{"compound": "GaAl₂P₃", "space_group": "No. 9", "method": "r²SCAN", "bulk modulus B [GPa]": 90}
{"compound": "Fe₃Ge", "space_group": "No. 63", "experiment": "Fe3Ge (P63/mmc): volume = 12.21 Å³/atom (diffraction)", "method": "GGA-PBEsol", "volume [Å³/atom]": 11.6}
{"compound": "MnFe2Al", "space_group": "I4/mmm", "system": "Ga substituting for Al, 1 in 8", "method": "GGA-PBEsol", "lattice parameter along the a axis [Å]": 3.960, "cell length c [Å]": 5.590, "mean dopant–neighbour distance over the 8 closest atoms [Å]": 2.427, "relative change in volume per atom [%]": 0.069}
{"compound": "TaWSSe₃", "space_group": "No. 187", "system": "neutral Se vacancy defect (site 2 of 3), 36-atom host supercell", "method": "r2SCAN+SOC", "density of states N(E) averaged over approximately E_F ± 0.4 eV [states/eV per atom]": 0.295}
{"compound": "AuCuF₆", "space_group": "No. 14", "system": "(010) slab, film 13.8 angstroms in thickness", "method": "HSE06", "calculated bandgap [eV]": 0.00}
{"compound": "ZrBrCl", "system": "Se substituting for Cl in a sheet, 8.33% Se doping", "method": "GGA-PBEsol", "M_tot per cell [μB]": 1, "maximum site-projected spin moment [μB]": 0.235}
{"compound": "W₂Co₃Pt₄", "space_group": "No. 12", "method": "HSE06", "remark": "doubtful: the cell isn't fully relaxed", "volume [Å³/atom]": 14.1}
{"compound": "Ba₂CdB₂O₆", "system": "(100)-oriented film, approx. thickness 8 Å, Ca instead of the outermost Ba", "method": "PBEsol+SOC", "ionisation energy [eV]": 5.38}